compound; symmetry; system; functional; remark; result; measured
Sc4SbS2; Cmcm, no. 63; -; DFT-PBEsol; -; "density of states within about 0.4 eV of the Fermi level 0.587 states/eV per atom; shear modulus (Hill average) 45.68 GPa; Young's modulus (Hill average) 117.9 GPa; Poisson's ratio (Hill average) 0.290; longitudinal speed of sound in a polycrystal 5.930 km/s; transverse speed of sound in a polycrystal 3.223 km/s"; -
Ta6CrMo5; Immm, no. 71; -; DFT-HSE06; -; density of states within about 0.4 eV of the Fermi level 0.681 states/eV per atom; -
CaCu2O3; Pmmn, no. 59; (001) biaxial strain, ε = +1%; DFT (LDA); -; density of states within about 0.4 eV of the Fermi level 0.286 states/eV per atom; -
Co6Ga5Al; Cmmm, no. 65; -; DFT-HSE06; -; density of states within about 0.4 eV of the Fermi level 0.330 states/eV per atom; -
CrAu3; I4/mmm, no. 139; -; DFT-r2SCAN; -; "density of states within about 0.4 eV of the Fermi level 0.269 states/eV per atom; shear modulus (Hill average) 42.02 GPa; Young's modulus (Hill average) 114.8 GPa; largest spin moment on one atom 3.926 μB; orbital moment of the most magnetic element -0.042 μB; Poisson's ratio (Hill average) 0.365"; -
Cr2GaN; R3m, no. 160; ferromagnetic (11-20) planes stacked antiferromagnetically; SOGGA; -; "density of states within about 0.4 eV of the Fermi level 0.838 states/eV per atom; largest spin moment on one atom 1.313 μB; energy relative to the ferromagnetic start -20.73 meV per Cr atom"; Cr2GaN (P63/mmc): ordered moment = 1.56 μB (for Cr, 6 K, neutron powder diffraction)
1T-TiSe2; P-3m1; at 4 GPa, started as P-3c1; GFN1-xTB (tight binding); -; density of states within about 0.4 eV of the Fermi level 1.830 states/eV per atom; -
ordered HfSe1.75Te0.25; P3m1, no. 156; (0001) biaxial strain, ε = -4.5%; rVV10; -; "density of states within about 0.4 eV of the Fermi level 0.206 states/eV per atom; energy relative to the unstrained cell 41.92 meV/atom; mean in-plane stress, positive in tension -6.045 GPa"; -
Ga4SnSb2Te; Cm; -; DFT-PBEsol; -; "density of states within about 0.4 eV of the Fermi level 0.111 states/eV per atom; energy relative to the I-42m order 24.89 meV/atom"; -
CrRh2Sn; I4/mmm, no. 139; -; DFT (LDA); -; "density of states within about 0.4 eV of the Fermi level 0.601 states/eV per atom; largest spin moment on one atom 2.359 μB"; -
ordered NbPtSe2.5Te1.5; P3m1, no. 156; -; OFR2; -; density of states within about 0.4 eV of the Fermi level 0.486 states/eV per atom; -
Ti3AlC2; P63/mmc; +1.5% shear strain between [1-100] and [0001]; DFT-HSE06; -; "density of states within about 0.4 eV of the Fermi level 0.225 states/eV per atom; energy relative to the unstrained cell 1.224 meV/atom; shear stress 2.075 GPa"; -
C4H6Se4; P21/c, no. 14; -; rVV10; -; "density of states within about 0.4 eV of the Fermi level 0.163 states/eV per atom; Poisson's ratio (Hill average) 0.314"; -
Pd5Ge; Cmme, no. 67; -; LAK; -; density of states within about 0.4 eV of the Fermi level 0.721 states/eV per atom; -
WMn3Te8; R-3m; -; optB88-vdW; -; "density of states within about 0.4 eV of the Fermi level 0.613 states/eV per atom; spin polarisation near the Fermi level 1.46 %; largest spin moment on one atom 3.112 μB"; -
Ti4ZrSe10; P-3m1; -; r²SCAN+D3(BJ); -; density of states within about 0.4 eV of the Fermi level 0.279 states/eV per atom; -
Pd6NiAu; P4/mmm, no. 123; ferromagnetic (100) planes stacked antiferromagnetically; DFT-PBEsol; -; "density of states within about 0.4 eV of the Fermi level 1.586 states/eV per atom; largest spin moment on one atom 0.763 μB; energy relative to the ferromagnetic start 66.29 meV per Ni atom"; -
TaWMo2Se8; P-6m2, no. 187; -; DFT-r2SCAN; -; density of states within about 0.4 eV of the Fermi level 0.201 states/eV per atom; -
Y3Co7Ir2; R-3m; -; BEEF-vdW; -; "density of states within about 0.4 eV of the Fermi level 1.380 states/eV per atom; spin polarisation near the Fermi level -38.31 %; largest spin moment on one atom 1.274 μB"; -
Cr3AlN2; P63/mmc, no. 194; in the unit cell of Ti3AlN2; DFT-PBEsol; -; "density of states within about 0.4 eV of the Fermi level 0.889 states/eV per atom; spin polarisation near the Fermi level 33.88 %; shear modulus (Hill average) 52.36 GPa; Young's modulus (Hill average) 119.8 GPa; elastic constant C11 118.0 GPa; elastic constant C12 -7.38 GPa"; -
ordered NbTe1.25S0.75; Cm, no. 8; -; rVV10; -; density of states within about 0.4 eV of the Fermi level 0.751 states/eV per atom; -
ZrPt6Ag; Cmmm; Cmmm order; DFT-PBEsol; -; "density of states within about 0.4 eV of the Fermi level 0.810 states/eV per atom; energy relative to the P4/mmm order 33.60 meV/atom"; -
Co3PdTe8; C2/m; -; WC; -; density of states within about 0.4 eV of the Fermi level 0.594 states/eV per atom; -
Co2Cu5Ni5; C2/m, no. 12; -; DFT-r2SCAN; doubtful: the average over energy may be far from the value at the Fermi level itself, and can even change the other way; density of states within about 0.4 eV of the Fermi level 0.840 states/eV per atom; -